| Formula | Space group | System | observed | Functional | Result |
|---|---|---|---|---|---|
| ScPd₂CuGa₂ | No. 164 | - | - | DFT (r2SCAN) | density 8.215 g/cm³; mean distance to the nearest neighbour 2.613 Å; lattice constant a 4.328 Å; lattice constant c 5.743 Å; mean distance from the Cu site to its 14 nearest neighbours 2.823 Å |
| LuCuGe | No. 194 | - | - | DFT (r2SCAN) | density 9.601 g/cm³; mean distance to the nearest neighbour 2.595 Å; lattice constant a 4.146 Å; lattice constant c 7.232 Å; mean distance from the Ge site to its 3 nearest neighbours 2.393 Å |
| InGaAlN₃ | No. 156 | - | - | DFT (r2SCAN) | density 5.659 g/cm³; mean distance to the nearest neighbour 1.948 Å; lattice constant a 3.259 Å; lattice constant c 8.089 Å; mean distance from the N site to its 4 nearest neighbours 2.008 Å |
| C₂BiSbO₆ | No. 160 | - | - | HSE06+D3 | density 5.557 g/cm³; mean distance to the nearest neighbour 1.524 Å; lattice constant a 4.992 Å; lattice constant c 18.72 Å; mean distance from Bi to its 6 nearest neighbours 2.502 Å; mean distance from Sb to its 6 nearest neighbours 2.502 Å |
| Ir₃Ru | No. 123 | - | - | DFT (r2SCAN) | density 20.06 g/cm³; mean distance to the nearest neighbour 2.694 Å; lattice constant a 2.707 Å; lattice constant c 7.659 Å; mean distance from the Ru site to its 12 nearest neighbours 2.695 Å |
| SrCO3 | C2/m | - | SrCO3 (strontianite, Pnma): density 3.8 g/cm³ (specific gravity of mineral) | hybrid DFT (HSE06) | density 3.597 g/cm³; mean distance to the nearest neighbour 1.523 Å; lattice constant a 6.977 Å; lattice constant b 5.131 Å; lattice constant c 8.293 Å; β of the conventional cell 113.3 ° |
| Ca₂SeS₂ | No. 12 | - | - | DFT (r2SCAN) | density 3.101 g/cm³; mean distance to the nearest neighbour 2.658 Å; lattice constant a 7.534 Å; lattice constant b 5.475 Å; lattice constant c 5.871 Å; β of the conventional cell 99.13 ° |
| V2CN | P3m1 | - | - | DFT (r2SCAN) | density 6.055 g/cm³; mean distance to the nearest neighbour 2.046 Å; lattice constant a 2.912 Å; lattice constant c 14.33 Å; mean distance from the V site to its 6 nearest neighbours 2.062 Å |
| CoCuAl₂ | No. 123 | - | - | DFT (r2SCAN) | density 6.092 g/cm³; mean distance to the nearest neighbour 2.500 Å; lattice constant a 4.104 Å; lattice constant c 2.856 Å; mean distance from the Co site to its 12 nearest neighbours 2.626 Å |
| Cs2SnCl4Br2 | I4/mmm | - | - | hybrid DFT (HSE06) | density 3.583 g/cm³; mean distance to the nearest neighbour 2.792 Å; lattice constant a 7.727 Å; lattice constant c 10.65 Å; mean distance from the Sn site to its 6 nearest neighbours 2.504 Å |
| ordered Ge₀.₅Si₀.₅ | No. 139 | - | - | DFT (PBEsol) | density 4.819 g/cm³; mean distance to the nearest neighbour 2.581 Å; lattice constant a 3.650 Å; lattice constant c 5.209 Å; mean distance from the Ge site to its 6 nearest neighbours 2.589 Å |
| AgFe₂IO₆ | No. 146 | - | - | hybrid DFT (HSE06) | density 5.891 g/cm³; mean distance to the nearest neighbour 1.932 Å; lattice constant a 5.499 Å; lattice constant c 14.29 Å; mean distance from the Ag site to its 6 nearest neighbours 2.541 Å |
| Ga₇P₂N₄Sb | No. 160 | - | - | DFT (r2SCAN) | density 5.320 g/cm³; mean distance to the nearest neighbour 2.083 Å; lattice constant a 3.349 Å; lattice constant c 70.16 Å; mean distance from the N site to its 4 nearest neighbours 2.010 Å |
| Ti₃Ta₂NbMn₃Ru₃ | No. 35 | - | - | DFT (r2SCAN) | density 10.29 g/cm³; mean distance to the nearest neighbour 2.626 Å; lattice constant a 4.328 Å; lattice constant b 12.98 Å; lattice constant c 6.123 Å; mean distance from Nb to its 14 nearest neighbours 2.834 Å |
| ordered Ni₄Sn₀.₅Ge₀.₅ | No. 12 | - | - | DFT (r2SCAN) | density 8.614 g/cm³; mean distance to the nearest neighbour 2.401 Å; lattice constant a 6.913 Å; lattice constant b 6.830 Å; lattice constant c 5.660 Å; β of the conventional cell 107.6 ° |
| LaCdAsO | No. 129 | - | c = 9.23 Å | hybrid DFT (HSE06) | density 6.837 g/cm³; mean distance to the nearest neighbour 2.580 Å; lattice constant a 4.227 Å; lattice constant c 9.303 Å; mean distance from the Cd site to its 8 nearest neighbours 2.873 Å |
| ScNb₃Zr₂ | No. 189 | - | - | DFT (r2SCAN) | density 6.778 g/cm³; mean distance to the nearest neighbour 3.044 Å; lattice constant a 5.308 Å; lattice constant c 5.081 Å; mean distance from the Nb site to its 12 nearest neighbours 3.081 Å |
| ordered Cu₂ZnSi₀.₅Ge₀.₅S₄ | No. 6 | - | - | hybrid DFT (HSE06) | density 4.136 g/cm³; mean distance to the nearest neighbour 2.235 Å; lattice constant a 6.178 Å; lattice constant b 7.406 Å; lattice constant c 6.514 Å; β of the conventional cell 90.10 ° |
| LiCd₂InTe₂Se₂ | No. 42 | - | - | hybrid DFT (HSE06) | density 5.121 g/cm³; mean distance to the nearest neighbour 2.660 Å; lattice constant a 8.866 Å; lattice constant b 8.962 Å; lattice constant c 12.40 Å; mean distance from Te to its 4 nearest neighbours 2.792 Å |
| CdPbF₆ | No. 148 | - | - | DFT (r2SCAN) | density 5.770 g/cm³; mean distance to the nearest neighbour 2.095 Å; lattice constant a 5.309 Å; lattice constant c 15.34 Å; mean distance from the Cd site to its 6 nearest neighbours 2.222 Å |
| In4Co4BiSb3 | P-43m | +2% uniaxial strain along [110] | - | DFT (r2SCAN) | density 8.815 g/cm³; mean distance to the nearest neighbour 2.652 Å; shortest distance from Bi to its first shell of neighbours 2.734 Å; longest distance from Bi to its first shell of neighbours 3.113 Å; mean transverse strain -0.628 % |
| ordered WVSi₁.₅Ge₀.₅ | No. 6 | - | - | DFT (r2SCAN) | density 9.111 g/cm³; mean distance to the nearest neighbour 2.487 Å; lattice constant a 5.192 Å; lattice constant b 2.979 Å; lattice constant c 7.382 Å; β of the conventional cell 90.02 ° |
| TiMoN | No. 129 | - | - | DFT (r2SCAN) | density 7.410 g/cm³; mean distance to the nearest neighbour 2.074 Å; lattice constant a 3.053 Å; lattice constant c 7.589 Å; mean distance from the Mo site to its first shell of neighbours 2.107 Å |
| BeTe | No. 136 | - | BeTe (zincblende, F-43m): density 5.09 g/cm³ (calculated density) | DFT (r2SCAN) | density 4.774 g/cm³; mean distance to the nearest neighbour 2.428 Å; lattice constant a 6.883 Å; lattice constant c 4.013 Å; mean distance from Te to its 4 nearest neighbours 2.453 Å |
| WTa | No. 227 | - | - | DFT (r2SCAN) | density 18.07 g/cm³; mean distance to the nearest neighbour 2.792 Å; lattice constant a 6.448 Å; mean distance from the Ta site to its 8 nearest neighbours 2.792 Å |
| NbVSe₅ | No. 62 | - | - | DFT (PBEsol) | density 4.043 g/cm³; mean distance to the nearest neighbour 2.314 Å; lattice constant a 14.60 Å; lattice constant b 7.133 Å; lattice constant c 8.500 Å; mean distance from the Se site to its first shell of neighbours 2.377 Å |
| Ti₃Ir₂Si₃ | No. 189 | - | - | DFT (PBEsol) | density 8.491 g/cm³; mean distance to the nearest neighbour 2.506 Å; lattice constant a 6.947 Å; lattice constant c 2.865 Å; mean distance from the Si site to its 10 nearest neighbours 2.698 Å |
| KPbSeI | R3m | - | - | DFT (r2SCAN) | density 5.203 g/cm³; mean distance to the nearest neighbour 3.196 Å; lattice constant a 4.510 Å; lattice constant c 24.58 Å; mean distance from the K site to its 6 nearest neighbours 3.410 Å |
| ordered Mg₀.₅Cd₀.₅Se | No. 122 | - | - | DFT (r2SCAN) | density 4.447 g/cm³; mean distance to the nearest neighbour 2.594 Å; lattice constant a 6.033 Å; lattice constant c 12.09 Å; mean distance from the Se site to its 4 nearest neighbours 2.615 Å |
| ZnGa2SiN4 | I-42m | - | - | DFT (r2SCAN) | density 5.562 g/cm³; mean distance to the nearest neighbour 1.835 Å; lattice constant a 4.473 Å; lattice constant c 8.623 Å; mean distance from the Ga site to its 4 nearest neighbours 1.944 Å |
| InCu₄Sn | No. 216 | - | - | DFT (r2SCAN) | density 8.989 g/cm³; mean distance to the nearest neighbour 2.658 Å; lattice constant a 7.116 Å; mean distance from the In site to its 16 nearest neighbours 2.983 Å |
| NaC₂N₂Br | No. 12 | - | - | DFT (PBEsol) | density 2.344 g/cm³; mean distance to the nearest neighbour 1.543 Å; lattice constant a 6.480 Å; lattice constant b 3.955 Å; lattice constant c 8.572 Å; mean distance from the Na site to its 6 nearest neighbours 2.562 Å |